1. triclinic K2B4O7 in P-1: r2SCAN+D4 computed least direct gap 5.62 eV
2. Magnéli phase V5O9: PBE+U net magnetic moment 0.50 μB per atom
3. tetragonal Sr2CuO2Br2 in I4/mmm: DFT-PBE formation energy -1.93 eV per atom
4. trippkeite CuAs2O4: SCAN net magnetic moment 0.14 μB per atom [experiment: net moment 0.15 μB/atom (at 1.85 K, by SQUID magnetometry, on randomly oriented crystals)]
5. orthorhombic Ba2BiInSe5 in Cmc21: DFT-PBEsol volume 29.6 Å³ per atom [experiment: volume 30.29 Å³/atom (293 K, diffraction)]
6. orthorhombic KCN in Pmmn: revTPSS bulk modulus 14 GPa [experiment: KCN (cubic, Fm-3m): bulk modulus 14.3 GPa (single crystal, 298 K, derived from single-crystal elastic constants)]
7. hexagonal Ti2AlN in P63/mmc: MS2 volume 13.0 Å³ per atom
8. ZrSiO4 in I41/amd: DFT-PBEsol computed band gap 4.69 eV [experiment: band gap 6.5 eV (body-centred tetragonal, approximate experimental value)]
9. tetragonal ErPO4 in I41/amd: PBE+D3 highest phonon at Γ with LO-TO splitting 1157 cm⁻¹
10. monoclinic CaB4O7 in P21/c: HSEsol lattice constant a 7.781 Å, lattice constant b 9.813 Å, lattice constant c 14.315 Å, cell angle β 121.27 degrees
11. cubic Y3Sc2Al3O12 in Ia-3d: vdW-DF2 computed band gap 4.21 eV [experiment: band gap 6.0 eV (garnet, 298 K)]
12. tetragonal SrCu2O2 in I41/amd, geometry: r2SCAN: HSE06 with spin-orbit coupling computed band gap 3.14 eV [experiment: band gap 3.3 eV]
13. hexagonal Sc5Pb3 in P63/mcm: DFT-HSE06 formation energy -0.56 eV per atom [experiment: formation enthalpy -490 kJ/mol (give or take 0.03, by direct synthesis calorimetry)]
14. scheelite-type LiLuF4: AM05 isotropic shear modulus 34.4 GPa, isotropic Young's modulus 90.9 GPa, isotropic Poisson's ratio 0.320, elastic constant C11 128 GPa, elastic constant C12 52.0 GPa, elastic constant C13 60.7 GPa
15. InBr in Cmcm: PBE+D3 (remark: of the electrons alone, at long wavelengths) refractive index 2.80, birefringence 0.334
16. chalcostibite CuSbS2: revPBE electronic permittivity 13.4
17. B20 MnSi in P213: vdW-DF3-opt2 volume 11.4 Å³ per atom [experiment: volume 11.82 Å³/atom (diffraction)]
18. spinel ZnCr2Se4: MS2 volume 20.6 Å³ per atom
19. cubic Pt in Fm-3m: revPBE bulk modulus 236 GPa [experiment: bulk modulus 276 GPa (fcc)]
20. RbOs2O6 in Fd-3m: revTPSS longitudinal speed of sound 5.89 km/s, transverse speed of sound 3.44 km/s, Debye temperature 463 K [experiment: Debye temperature 230 K (beta-pyrochlore, powder, 1 K, calorimetric, specific heat)]
21. KNbO3 in Pm-3m: DFT-HSE06 bulk modulus 202 GPa [experiment: KNbO3 (orthorhombic, Amm2): bulk modulus 143 GPa (300 K, isothermal, Murnaghan fit up to 12 GPa, X-ray diffraction under pressure)]
22. tetragonal Co2B in I4/mcm: r2SCAN0 (remark: in its own antiferromagnetic order) net magnetic moment 0.00 μB per atom [experiment: saturation moment per atom 0.507 μB (Al2Cu type, bulk magnetic measurements)]
23. triclinic WOF4 in P-1: RPBE (remark: it relaxed far from the starting structure) formation energy -2.56 eV per atom [experiment: WOF4 (C2/m): formation enthalpy -333.3 kcal/mol, or -2.409 eV/atom (298 K)]
24. orthorhombic YGa in Cmcm: HSE06+D3 formation energy -0.80 eV per atom [experiment: formation enthalpy -140 kJ/mol (powder, high-temperature direct synthesis calorimetry)]